wurtzite gallium nitride (P63mc), +0.75% biaxial strain in the (0001) plane
functional: Stillinger-Weber (force field)
atomic volume: 12 Å³ per atom
experimental value: unstrained GaN (P63mc): volume 11.52 Å³/atom (diffraction)